- Ni6CuAl5 [Immm]: MACE-MPA-0 (machine-learned potential) bulk modulus 164 GPa
- Sr<sub>3</sub>CaAg<sub>8</sub>Al<sub>8</sub> [I4mm]: PBEsol volume 21.1 Å³/atom
- ZrZn [Pm-3m], Cu substituting for Zn, on 1 of 16 sublattice sites: r²SCAN substitution energy 0.49 eV
- Ta-Nb-W-Ru compound Ta2NbWRu2 [Cmmm], (100)-oriented surface, slab thickness = 4.4 Å: PBEsol work function 4.45 eV
- scheelite-type LuVO4 [I41/a], K substituting for Lu, 1 in 8: PBEsol (remark: doubtful: the moment doesn't fit the electron count, so bands are partly filled on this k-mesh) net spin moment of the cell 1.739 μB, largest spin moment on one atom 0.107 μB
- RbLiBr<sub>2</sub> [P4/nmm]: HISS calculated band gap 5.47 eV
- SrTiVO<sub>5</sub> [C2/c], neutral Ti antisite on the vanadium site, 32-atom supercell, referenced to the pure elements: PBEsol formation energy -2.07 eV
- ScCo2Al [Pm-3m]: HSE06 volume 12.9 Å³/atom
- CuPt-ordered In<sub>2</sub>PAs, (11-20) facet, film 8.5 angstroms in thickness: HSE06@PBE calculated band gap 1.60 eV
- lanthanum yttrium oxide (LaYO<sub>3</sub>) [P-6m2], N substituting for O, on 1 of 18 sublattice sites: HSE06 substitution energy 5.40 eV
- Nb<sub>4</sub>Mo [I4/m]: LDA density of states within about 0.2 eV of the Fermi level 1.150 states/eV per atom
- Hf<sub>3</sub>Rh<sub>2</sub>NiGa<sub>2</sub>Al [Cm], neutral N interstitial defect, supercell size: 27 atoms: r2SCAN+SOC density of states within about 0.4 eV of the Fermi level 0.447 states/eV per atom
- Ni2InSn2 [Pmmn], (100) surface, 8.8 Å film: rev-vdW-DF2 work function 4.56 eV
- Sr<sub>6</sub>S<sub>5</sub>Se [C2/m], (010) facet, film 12.7 angstroms in thickness: PBEsol surface energy 0.91 J/m2
- calcium metasilicate (CaSiO<sub>3</sub>) [Cmcm]: WC volume 9.4 Å³/atom [lab value: CaSiO3 (P-1): volume = 12.18 Å³/atom (diffraction)]
- Rh4Ni [I4/m], neutral Rh vacancy, 30-atom cell, Rh-rich: BEEF-vdW (remark: doubtful: it includes the strain energy of another functional's geometry) formation energy 1.37 eV
- TiMnIrGe [F-43m]: r²SCAN electron effective mass 0.54 m_e
- Cs<sub>2</sub>CuAuI<sub>6</sub> [I4/mmm], neutral Cs interstitial, 30-atom supercell, referenced to the pure elements: PBEsol formation energy -1.20 eV
- Sc3P [Pnma]: HSE06 density of states within about 0.4 eV of the Fermi level 0.529 states/eV per atom
- GaAl3B2P6 [C2]: HSE06 calculated widest gap near the Fermi level 1.612 eV, calculated gap between filled and empty levels 1.612 eV
- BaV<sub>2</sub>P<sub>2</sub> [I4/mmm], Mo substituting for vanadium, on 1 of 10 sublattice sites: r²SCAN lattice constant a 3.812 Å, lattice constant c 13.66 Å, mean distance from the doped site to its 8 nearest neighbours 2.572 Å, change in volume per atom 0.471 %
- β-germanium(IV) nitride [P6<sub>3</sub>/m], Be substituting for Ge, on 1 of 18 sublattice sites: HSE06 substitution energy 2.13 eV
- PtNi<sub>3</sub> [I4/mmm], (100) facet, film 3.6 angstroms in thickness: HSE06 (remark: doubtful: the cells may be in different spin or electronic states, so their differences needn't come from the stated change) magnetic moment 0.82 μB/atom
- NbW<sub>3</sub>Se<sub>6</sub>Te<sub>2</sub> [P3m1], Sb substituting for Te (site 1 of 2), on 1 of 8 sublattice sites: HSE06 density of states within about 0.4 eV of the Fermi level 0.277 states/eV per atom
- TiAg2Al [Fm-3m]: r2SCAN+rVV10 volume 16.3 Å³/atom
- TiTaAlC [P-6m2]: PBEsol+DMFT largest lasting moment of a d shell in the paramagnet 0.046 μB, largest instantaneous moment of a d shell 1.550 μB
- NbMoSe<sub>4</sub>, neutral Se-site vacancy (next to 2 Mo and 1 Nb) in a sheet, 36-atom supercell, referenced to the pure elements: r²SCAN formation energy 2.53 eV
- potassium hexafluoroplatinate(V) (KPtF<sub>6</sub>) [R-3], (11-20) facet, film 3.7 angstroms in thickness: SevenNet-0 (machine-learned potential) surface energy 0.12 J/m2
- copper metasilicate (CuSiO<sub>3</sub>) [Pmma], Al substituting for Si, x_Al = 25%: HLE17 (remark: not the ground state) net spin moment of the cell 3.007 μB, largest spin moment on one atom 0.486 μB
- 2H-niobium diselenide, Ru substituting for Nb, on 1 of 8 sublattice sites: rVV10 (remark: doubtful) net spin moment of the cell 2.506 μB, largest spin moment on one atom 0.308 μB
- double perovskite barium holmium tantalate: PBEsol lattice constant a 8.401 Å
- Ti<sub>6</sub>IrCu [Pm-3]: PBEsol volume 15.1 Å³/atom